First-principles data

Within hybrid DFT (HSE06), CsBiMo₂O₈ (space group #49) is found to have a computed band gap E_g of 3.55 eV. Ca₉(HTe)(OH)₁₇ (space group #160) was studied in hybrid DFT (HSE06), where its computed band gap E_g equals 4.40 eV. Within hybrid DFT (HSE06), ZnRe₂N₄ (space group #194) is found to have a computed band gap E_g of 0.99 eV. CsScSe₂ (space group #166) was studied in hybrid DFT (HSE06), where its computed band gap E_g equals 2.17 eV. Within hybrid DFT (HSE06), LaAuN2 (space group P2/m) is found to have a computed band gap E_g of 0.00 eV. Within hybrid DFT (HSE06), KBaWN₃ (space group #64) is found to have a computed band gap E_g of 3.05 eV. NdPtSn (space group #189) was studied in DFT (r2SCAN) (remark: 4f levels left out), where its computed band gap E_g equals 0.00 eV. SnIrI₅ (space group #4) was studied in hybrid DFT (HSE06), where its computed band gap E_g equals 2.44 eV. MgGa₂Te₄ (space group #82) was studied in hybrid DFT (HSE06), where its computed band gap E_g equals 2.26 eV. BaSe₃S₄ (space group #2) was studied in hybrid DFT (HSE06), where its computed band gap E_g equals 2.05 eV. Within G0W0 with spin-orbit coupling, Sc₂Se₂S (space group #12) is found to have a computed band gap E_g of 1.96 eV. defect chalcopyrite ZnAl₂Te₄ was studied in r2SCAN+rVV10, where its computed band gap E_g equals 2.06 eV. Within r2SCAN+rVV10, K₃TlNbO₃F₃ (space group #161) is found to have a computed band gap E_g of 4.20 eV. Experimentally, ZrSnSe3 (orthorhombic needle-like phase, Pnma) has a band gap of 1.07 eV (powder, diffuse reflectance). ZrSnSe₃ (space group #11) was studied in rev-vdW-DF2, where its computed band gap E_g equals 0.08 eV. NaBaSr₂GaSbAsTe₂ (space group #14) was studied in hybrid DFT (HSE06), where its computed band gap E_g equals 1.65 eV. Within r2SCAN+rVV10, KSc₃O₅ (space group #12) is found to have a computed band gap E_g of 3.79 eV. K₈Na₇RuC₁₆ (space group #6) was studied in r2SCAN0, where its computed band gap E_g equals 3.67 eV. Within DFT (r2SCAN), KIr3O6 (space group P-31m) is found to have a computed band gap E_g of 0.00 eV. Within r2SCAN+U+rVV10, MnMoO₄ (space group #148) is found to have a computed band gap E_g of 2.61 eV. TaNb₁₁Si₁₁B (space group #1) was studied in DFT (r2SCAN), where its computed band gap E_g equals 0.00 eV. Within DFT (r2SCAN), NaSiBO₄ (space group #9) is found to have a computed band gap E_g of 6.40 eV. NaLi₂Al₃Sb₂Te₂Br₂ (space group #115) was studied in DD-RSH-CAM with spin-orbit coupling, where its computed band gap E_g equals 2.44 eV. zircon-type TaBO₄ was studied in hybrid DFT (HSE06), where its computed band gap E_g equals 5.26 eV. Al4Si3O12 (space group P21212) was studied in DFT (r2SCAN), where its computed band gap E_g equals 6.02 eV. Within r2SCAN+rVV10, AgAl₅Te₂Se₆ (space group #5) is found to have a computed band gap E_g of 1.65 eV. Within DD-r2SCANH with spin-orbit coupling, ScIn(BO₃)₂ (space group #148) is found to have a computed band gap E_g of 7.48 eV. ZnAlAsTe (space group #31) was studied in hybrid DFT (HSE06), where its computed band gap E_g equals 2.07 eV. Within hybrid DFT (HSE06), NaSc₃Ga₄Hf₂N₁₀ (space group #156) is found to have a computed band gap E_g of 0.00 eV. Gd₂MgZrO₆ (space group #14) was studied in hybrid DFT (HSE06), where its computed band gap E_g equals 6.15 eV. Within hybrid DFT (HSE06), BaSr₉Be₄Ti₂N₁₂ (space group #129) is found to have a computed band gap E_g of 1.59 eV. Within hybrid DFT (HSE06), SiTe2 (space group I213) is found to have a computed band gap E_g of 2.10 eV. Within hybrid DFT (HSE06), GdSn₂₂NbO₄₈ (space group #35) is found to have a computed band gap E_g of 3.04 eV.